At the r2SCAN+rVV10 level, Sr$_{2}$ZnBi$_{2}$ (Pmmn, No. 59) shows a theoretical band gap of 0.0 eV.

According to the learned potential PET-OMATPES, at its own relaxed structure and not DFT's, Ag$_{2}$Ba$_{2}$FeO$_{2}$Te$_{2}$ (I4/mmm, No. 139) has a volume in a learned potential, at its own relaxed structure of 22.44 Å³ per atom, a formation energy in a learned potential, at its own relaxed structures of -1.455 eV per atom and an energy above rivals in a learned potential, at its own relaxed structures of 86 meV per atom.

According to DFT (r2SCAN), RbBi$_{3}$O$_{4}$F$_{2}$ (Amm2, No. 38) has a net magnetic moment of 0.0 μB per atom.

According to HSE06+D3, AgSbS$_{2}$ (Fdd2, No. 43) has a net magnetic moment of 0.0 μB per atom.

According to DFT (r2SCAN), CeAg2Al5 (Immm) has a density of 5.27 g/cm³, an energy above competing phases of 36 meV/atom, a cohesive energy of 3.70 eV/atom and a states at Fermi level of 0.34 per eV per atom.

According to DFT (r2SCAN), Lu$_{2}$RhAu$_{3}$In$_{2}$ (P-4m2, No. 115) has a shear modulus of 25 GPa and a Young's modulus of 69 GPa.

At the DFT (r2SCAN) level, RbPdAuCl4 (P2/c) shows a volume of 31 Å³ per atom.

At the DFT (r2SCAN) level, RbAgCuF5 (C2/c) shows a spin polarisation of a current along its best direction of 99 %, a largest altermagnetic splitting of 0.36 eV and a mean altermagnetic splitting of 0.091 eV.

According to r2SCAN+rVV10, K$_{2}$BaPtSe$_{5}$ (P2$_{1}$/m, No. 11) (without spin polarization) has a density of 5.25 g/cm³ and a cohesive energy of 3.76 eV/atom.

According to r2SCAN+rVV10, Ag$_{3}$AuS$_{2}$ (R-3m, No. 166) has a theoretical least direct gap of 1.97 eV.

According to DFT (r2SCAN), Li3RuO4 (I-43m) has a net magnetic moment of 0.0 μB per atom.

According to r2SCAN+rVV10, InRhI6 (R-3) has a net magnetic moment of 0.0 μB per atom.

As measured, Cr2F5 (C2/c) has an ordered moment of 3.59 μB (for Cr, the larger of two sites', assigned to Cr²⁺, at 2 K, by neutron diffraction, on a powder). According to DFT (PBE), Cr$_{2}$F$_{5}$ (Imma, No. 74) has a largest atomic moment of 2.74 μB, a magnetisation of 0.00 T and a lead of parallel spins over the best other order of -134 meV per magnetic atom.

According to DFT (r2SCAN), NaMgSiAs$_{4}$P (I-4, No. 82) has a density of 3.62 g/cm³ and a cohesive energy of 3.04 eV/atom.

At the DFT (r2SCAN) level, TiSi$_{2}$O$_{6}$ (C2/c, No. 15) shows a volume of 12 Å³ per atom.

According to r2SCAN+rVV10, ScBC (P63/mmc) has a volume of 9 Å³ per atom.

At the GW (G0W0 from HSE06) level, LaMg3Sb3 (R-3) (start: HSE06) shows a theoretical band gap of 1.2 eV.

According to r2SCAN+rVV10, spinel MgRh$_{2}$O$_{4}$ has a net magnetic moment of 0.0 μB per atom.

According to DFT (r2SCAN), NaLi$_{2}$BN$_{2}$ (P-42$_{1}$m, No. 113) has a net magnetic moment of 0.0 μB per atom.

At the r2SCAN+rVV10 level, MgTeO$_{3}$ (P6$_{3}$22, No. 182) shows a bulk modulus of 39 GPa.

At the hybrid DFT (HSE06) level, ScOBr (Pmmn, No. 59) shows a theoretical least direct gap of 4.89 eV.

According to DFT (PBE), Ta3Co (I4/mcm) has a volume of 17 Å³ per atom.

According to DFT (r2SCAN), HfFe2Be3 (P6/mmm) has a theoretical band gap of 0.0 eV.

According to hybrid DFT (HSE06), Ca$_{2}$NI (P6$_{3}$/mmc, No. 194) has a theoretical band gap of 3.4 eV.